Simulation summary

pyrochlore Dy2O7Ti2 by HSE06 -> electronic permittivity 4.90, refractive index 2.21, birefringence 0.000, reflectance below the gap 0.143, electronic polarisability 17.3 Å³ per formula unit [lab value: electronic permittivity 5 (parameter of oscillator fit to infrared reflectivity)]
InMnO6Te [Pc] by r2SCAN+U -> formation energy -1.6 eV/atom